According to DFT-HSE06, cubic HfO2 (space group Fm-3m) has a computed minimum direct energy gap of 5.485 eV. Experiment gives HfO2 (phase not stated) a smallest direct gap of 5.9 eV.
At the GW (G0W0@PBE) level, calcium zirconate (space group P3m1) (-2% biaxial strain in the (0001) plane) shows a computed minimum direct energy gap of 5.335 eV.
According to PBE0@PBE, MgCdSnGeO6 (space group R3) (+3% biaxial strain in the (0001) plane) has a computed minimum direct energy gap of 3.639 eV.
At the WC level, cubic KBH4 (space group F-43m) (+1% uniaxial strain along [110]) shows a computed minimum direct energy gap of 6.248 eV.
At the r2SCAN+rVV10 level, W2Mo2SSe7 (space group Pm) (+4.5% biaxial strain in the (001) plane) shows a computed minimum direct energy gap of 0.935 eV.
According to DFT-HSE06, hydrogen (space group I4/mmm) (+2.4% uniaxial strain along [001], other dimensions held) has a computed minimum direct energy gap of 11.25 eV. Measurements on unstrained H2 (solid, P63/mmc) find a band gap of 15.0 eV (solid molecular hydrogen).
According to DFT-PBE, SrTiO3 (space group I4/mcm) (on the lattice of SrHfO3) has a computed minimum direct energy gap of 1.541 eV. When unstrained SrTiO3 (I4/mcm) is measured, the band gap is 3.2 eV (single crystal, 4.2 K, spectroscopic ellipsometry).
At the HSE06@PBE level, RbNaH2O2 (space group Pm) shows a computed minimum direct energy gap of 4.344 eV.